formula; space group; theory; average volume per atom [Å³/atom]; measured
SiC; Pmma; MACE-MPA-0 (machine-learned potential); 10.7; SiC (R3m): volume = 10.33 Å³/atom (diffraction)